Simulation summary

1. Ti3N2 (#167), (0001) surface plane, 7.2 Å thick film: WC electronic density of states near the Fermi level (within about 0.2 eV) 0.926 states/eV per atom
2. ordered SnSe0.5S1.5 (#164), 2D sheet, 1-layer: PBE+D3(BJ) CBM effective mass 0.36 m_0
3. W: PBEsol mean atomic volume 15.7 Å³ per atom [experimental value: volume 15.85 Å³/atom (diffraction)]
4. TaNbCN (#166), (11-20) surface plane, 6.3 Å thick film: PBEsol mean NN distance 2.088 angstrom, geometric slab thickness excluding atomic radii 4.748 angstrom, shortest interatomic distance 2.048 angstrom
5. Sb2Se3 (#62), 2D sheet, number of layers: 3: HSE06@PBE calculated direct band gap 1.345 eV [experimental value: bulk Sb2Se3 (orthorhombic, Pnma): smallest direct gap 1.17 eV (298 K)]
6. CuO (P42/mmc), (101) surface, 7.7 Å film: PBE mean NN distance 1.880 angstrom, geometric slab thickness excluding atomic radii 6.209 angstrom, shortest interatomic distance 1.843 angstrom
7. CoNiAl2 (P21): WC electronic density of states near the Fermi level (within about 0.2 eV) 0.782 states/eV per atom
8. WSSe (#164), 2D sheet, number of layers: 2: LDA EA 3.39 eV
9. FeI2 (P-3m1), neutral Fe interstitial, 24-atom cell, I-rich: PET-OMat-S (machine-learned potential) (remark: doubtful: it includes the strain energy of another functional's geometry) energy of formation 1.47 eV
10. CsCl-type MgSc, copper atom occupying a magnesium lattice site, 1 in every 16 substituted: PBEsol substitution energy E_sub -0.08 eV
11. CSi3 (#156), arsenic atom occupying a carbon lattice site (site 1 of 2), 1 in every 8 substituted: r2SCAN electronic density of states near the Fermi level (within about 0.4 eV) 0.139 states/eV per atom
12. MnCoNi (#156), (11-20) surface plane, 3.6 Å thick film: PBEsol surface formation energy 2.82 J/m2